Simulation summary

| Compound | Space group | System | Method | Remark | Result | expt. |
|---|---|---|---|---|---|---|
| rhombohedral ordered Zr₀.₇₅Ti₀.₂₅S₂ | R3̄m | at 2 GPa | r2SCANh | - | computed minimum direct band gap 1.015 eV | - |
| rhombohedral AgLi₄NBr₂ | R3̄m | - | PBEsol+D3(BJ) | - | min. optical phonon freq. at Γ (imag. as negative) 64.36 cm^-1 | - |
| cubic aluminium antimonide | - | -1% uniaxial strain along [110] | r²SCAN | without LO-TO splitting | ω_max(Γ) 318 cm^-1 | unstrained AlSb (F-43m): highest zone-centre phonon 319 cm⁻¹ (infrared reststrahlen reflectivity) |
| SnGeSeTe | Pmc21 | - | rVV10 | without LO-TO splitting | ω_max(Γ) 182 cm^-1 | - |